Computed values

According to HSE, GaSiO3 (P-31m) has a computed minimum vertical gap between the valence and conduction bands of 5.52 eV. At the Boltzmann equation in r2SCAN+rVV10 level, Cd2GeI6 (R-3m) shows an average phonon broadening relative to mode frequency at 300 K from the BTE with the r2SCAN functional of 10.20 %. At the r²SCAN level, In3PS3 (Pmn21) shows a heat of formation of -0.6 eV atom⁻¹. At the r2SCAN, with independent particles level, PtInGe (F-43m) shows a k (film, λ = 365 nm) of 3.15 and a real part of the film's complex refractive index at 365 nm of 2.05. At the Boltzmann equation in r2SCAN+U level, VSiO3 (C2/c) shows a coherence fraction κC/κL at 300 K (r2SCAN+U, BTE) of 2.00 % and an average phonon linewidth-to-frequency ratio at 300 K from the Boltzmann transport equation with r2SCAN+U of 0.70 %. At the r2SCAN+rVV10 level, the (211) surface of BaAg (Pnma) shows an E_surf of 0.6 J m⁻². According to r²SCAN, La4O4Se2S (Amm2) has a volume of 21 Å^3/atom. According to AMSET without the carriers' screening of phonons (r2SCAN's bands fitted to HSE06's, with spin-orbit coupling), RbBiS2 (R-3m) has a ratio of POP to total scattering rate for electrons in the pristine crystal at T = 900 K of 95 %, an n-type power factor anisotropy at 900 K (AMSET, best-axis peak over worst-axis value at the same doping) of 120.6, a (S²σ)_max along the best-performing axis (n-type, T = 900 K, AMSET) of 4.1 μW/(cm K²), a σ (AMSET, ne = 10¹⁹ cm⁻³, T = 900 K) of 12 S/cm and an AMSET-calculated mobility at 900 K for an electron concentration of 10¹⁹ cm⁻³ of 7 cm² V⁻¹ s⁻¹. In the lab, LuVO4 (I41/amd) shows a volume of 12.80 Å³/atom (298 K, diffraction). According to r²SCAN, zircon LuVO4 has a volume of 13 Å^3/atom. According to r²SCAN, the (10-14) surface of PrAlO3 (R-3c) (remark: 4f levels left out) has an ionization energy of 6.6 eV. At the phonons alone in r2SCAN, at 300 K level, Sc4Pd3Cu (P4/mmm) shows an electron λ_mfp (300 K, r2SCAN) of 7.2 nm. At the r²SCAN level, NdPdBi (F-43m) shows a heat of formation of -1.1 eV atom⁻¹. According to G₀W₀@r2SCAN, In3AlO6 (R-3) (start: r²SCAN) has a lowest direct QP gap from one-shot GW starting from r2SCAN of 3.97 eV and a direct QP gap minus fundamental QP gap (G_0W_0 from r2SCAN) of 0.15 eV. According to r2SCAN+rVV10, the (10-11) surface of PbSnO3 (R-3) (remark: may be polar) has an E_surf of 0.2 J m⁻². At the r2SCAN+rVV10 level, Sc2SeS2 (Fddd) (temperature: 300) shows a c-axis lattice thermal conductivity at 300 K from the Boltzmann transport equation with r2SCAN of 5.46 W/m·K. According to Ziman's formula (on r2SCAN's electron-phonon coupling, with PBEsol's spin-orbit correction), Ta3NbC4 (Cmmm) has a d ln ρe-ph/dT at T = 300 K (r2SCAN, SOC-corrected where applicable) of 0.393 % per K.